{"formula": "LuBi3O6", "sg": "R-3", "xc": "r2SCAN", "highest Γ-point phonon frequency without LO–TO splitting [cm^-1]": 628, "Raman scattering efficiency of the strongest peak in the 120–400 cm⁻¹ range [10⁻⁹ per cm and steradian]": 307.4, "integrated intensity of the strongest Raman peak between 120 and 400 cm⁻¹ relative to the whole spectrum [%]": 8, "total Raman scattering efficiency in the 120–400 cm⁻¹ range (excluding LO modes) [10⁻⁹ per cm and steradian]": 1519.2}
{"formula": "DyICl2", "sg": "Cmcm", "xc": "r²SCAN+rVV10", "highest Γ-point phonon frequency without LO–TO splitting [cm^-1]": 275, "frequency of the most intense Raman mode in the 120–400 cm⁻¹ range [cm^-1]": 143, "Raman scattering efficiency of the strongest peak in the 120–400 cm⁻¹ range [10⁻⁹ per cm and steradian]": 322.3, "integrated intensity of the strongest Raman peak between 120 and 400 cm⁻¹ relative to the whole spectrum [%]": 57, "total Raman scattering efficiency in the 120–400 cm⁻¹ range (excluding LO modes) [10⁻⁹ per cm and steradian]": 438.3}
{"formula": "Zr3SiO8", "sg": "I-42m", "xc": "r2SCAN", "highest Γ-point phonon frequency without LO–TO splitting [cm^-1]": 847, "frequency of the most intense Raman mode in the 120–400 cm⁻¹ range [cm^-1]": 353, "Raman scattering efficiency of the strongest peak in the 120–400 cm⁻¹ range [10⁻⁹ per cm and steradian]": 87.0, "integrated intensity of the strongest Raman peak between 120 and 400 cm⁻¹ relative to the whole spectrum [%]": 19, "total Raman scattering efficiency in the 120–400 cm⁻¹ range (excluding LO modes) [10⁻⁹ per cm and steradian]": 160.1}
{"formula": "Si2(CN2)N2", "sg": "Aea2", "xc": "r2SCAN", "highest Γ-point phonon frequency without LO–TO splitting [cm^-1]": 2334, "frequency of the most intense Raman mode in the 700–1400 cm⁻¹ range [cm^-1]": 893, "Raman scattering efficiency of the strongest peak in the 700–1400 cm⁻¹ range [10⁻⁹ per cm and steradian]": 1.39, "integrated intensity of the strongest Raman peak between 700 and 1400 cm⁻¹ relative to the whole spectrum [%]": 0.00, "total Raman scattering efficiency in the 700–1400 cm⁻¹ range (excluding LO modes) [10⁻⁹ per cm and steradian]": 4.8}
{"formula": "AgAlCr4Se8", "sg": "F-43m", "xc": "r2SCAN", "highest Γ-point phonon frequency without LO–TO splitting [cm^-1]": 321, "fraction of the total IR intensity in the strongest line [%]": 45, "maximum IR mode intensity [km/mol per formula unit]": 1219, "volume-normalised total infrared band strength [km/mol per Å³]": 9.09, "strongest IR peak wavenumber [cm^-1]": 321}
{"formula": "Li3SbO4", "sg": "P2/c", "xc": "r2SCAN", "highest Γ-point phonon frequency without LO–TO splitting [cm^-1]": 722, "frequency of the most intense Raman mode in the 700–1400 cm⁻¹ range [cm^-1]": 722, "Raman scattering efficiency of the strongest peak in the 700–1400 cm⁻¹ range [10⁻⁹ per cm and steradian]": 154.8, "integrated intensity of the strongest Raman peak between 700 and 1400 cm⁻¹ relative to the whole spectrum [%]": 40, "total Raman scattering efficiency in the 700–1400 cm⁻¹ range (excluding LO modes) [10⁻⁹ per cm and steradian]": 154.8}
{"formula": "Zr2Ni3P3", "sg": "Pnma", "xc": "r2SCAN", "highest Γ-point phonon frequency without LO–TO splitting [cm^-1]": 424, "wavenumber of the softest optical phonon [cm^-1]": 86, "phonon ω_rms [cm^-1]": 252.1}
{"formula": "Ba2Sr6MnTi7O24", "sg": "Cmm2", "xc": "r²SCAN+U", "highest Γ-point phonon frequency without LO–TO splitting [cm^-1]": 824, "fraction of the total IR intensity in the strongest line [%]": 23, "maximum IR mode intensity [km/mol per formula unit]": 18848, "volume-normalised total infrared band strength [km/mol per Å³]": 167.32}
{"formula": "BN", "sg": "F-43m", "xc": "r2SCAN", "highest Γ-point phonon frequency without LO–TO splitting [cm^-1]": 1044, "frequency of the most intense Raman mode in the 700–1400 cm⁻¹ range [cm^-1]": 1044, "Raman scattering efficiency of the strongest peak in the 700–1400 cm⁻¹ range [10⁻⁹ per cm and steradian]": 72.0, "integrated intensity of the strongest Raman peak between 700 and 1400 cm⁻¹ relative to the whole spectrum [%]": 100, "total Raman scattering efficiency in the 700–1400 cm⁻¹ range (excluding LO modes) [10⁻⁹ per cm and steradian]": 72.0, "measured": "highest zone-centre phonon = 1054 cm⁻¹"}
{"formula": "β-Si3N4", "sg": "P6_3/m", "xc": "r2SCAN", "highest Γ-point phonon frequency without LO–TO splitting [cm^-1]": 1068, "Raman scattering efficiency of the strongest peak in the 700–1400 cm⁻¹ range [10⁻⁹ per cm and steradian]": 4.45, "integrated intensity of the strongest Raman peak between 700 and 1400 cm⁻¹ relative to the whole spectrum [%]": 11, "total Raman scattering efficiency in the 700–1400 cm⁻¹ range (excluding LO modes) [10⁻⁹ per cm and steradian]": 16.8, "measured": "highest zone-centre phonon = 1047 cm⁻¹ (Raman)"}
{"formula": "Zn4Al2O7", "sg": "P63/mmc", "xc": "r2SCAN", "highest Γ-point phonon frequency without LO–TO splitting [cm^-1]": 744, "wavenumber of the most intense Raman band [cm^-1]": 608, "fraction of the total integrated Raman intensity in the strongest peak [%]": 37}
{"formula": "NbOF3", "sg": "P2_12_12_1", "xc": "r²SCAN+D4", "highest Γ-point phonon frequency without LO–TO splitting [cm^-1]": 989, "wavenumber of the most intense Raman band [cm^-1]": 724, "fraction of the total integrated Raman intensity in the strongest peak [%]": 37}
{"formula": "KLiS", "sg": "P4/nmm", "xc": "r2SCAN", "highest Γ-point phonon frequency without LO–TO splitting [cm^-1]": 408, "Raman scattering efficiency of the strongest peak in the 700–1400 cm⁻¹ range [10⁻⁹ per cm and steradian]": 0.0, "total Raman scattering efficiency in the 700–1400 cm⁻¹ range (excluding LO modes) [10⁻⁹ per cm and steradian]": 0.0}
{"formula": "hexagonal Bi2Ge2Te5", "sg": "P-3m1", "xc": "r²SCAN+rVV10", "highest Γ-point phonon frequency without LO–TO splitting [cm^-1]": 159}
{"formula": "SrPd5As3", "sg": "Cmcm", "xc": "r2SCAN", "highest Γ-point phonon frequency without LO–TO splitting [cm^-1]": 266, "wavenumber of the softest optical phonon [cm^-1]": 20, "in-phase vibration frequency of Sr and its periodic replicas [cm^-1]": 79.6}
{"formula": "CaAs3", "sg": "P-1", "xc": "r2SCAN", "highest Γ-point phonon frequency without LO–TO splitting [cm^-1]": 258, "wavenumber of the softest optical phonon [cm^-1]": 43, "in-phase vibration frequency of Ca and its periodic replicas [cm^-1]": 154.9}